BaZrAs2 (space group P63/mmc) by PET-OMat-S (machine-learned potential) -> lowest zone-centre optic mode frequency (negative when imaginary) 56.12 cm⁻¹
Hf3 Sn1 (space group Pm-3m) by PBEsol+SOC -> cell volume per atom 20.9 Å³/atom
Nb1 Pt4 (space group I4/m) by MS1 -> cell volume per atom 15.2 Å³/atom
Cd1 O6 Si1 Y2 (space group R-3) by HSE -> computed minimum direct band gap 5.695 eV
Zn3GaAl (space group P63mc) by HSE -> computed band gap 0.00 eV
In1 Ti3 (space group Pm-3n) by GGA-PBEsol (remark: without LO-TO splitting) -> highest-frequency Γ mode without LO–TO splitting 315 cm⁻¹
Hg1 Se1 Sn1 Te1 (space group P6<sub>3</sub>mc) by vdW-DF -> computed band gap 0.48 eV
WMoRu3Rh3 (space group Amm2) by r²SCAN -> density of electronic states g(E) within roughly 0.2 eV on either side of the Fermi level 0.568 states/eV per atom
O2 Ti1 (space group Pna2<sub>1</sub>) by GGA-PBEsol -> cell volume per atom 24.1 Å³/atom; vs measured: O2 Ti1 (P42/mnm): volume = 10.41 Å³/atom (diffraction)
As2 Ba2 Sr1 (space group P-3m1) by SOGGA -> computed minimum direct band gap 0.459 eV
Br6 Cs2 In1 Na1 (space group Fm-3m) by HSE -> unit-cell parameter a 11.26 Å, density ρ 4.110 g cm⁻³, mean nearest-neighbor separation 2.970 Å
Al1 Ba1 Sn1 Zn2 (space group I4mm) by HSE (remark: without LO-TO splitting) -> highest-frequency Γ mode without LO–TO splitting 259 cm⁻¹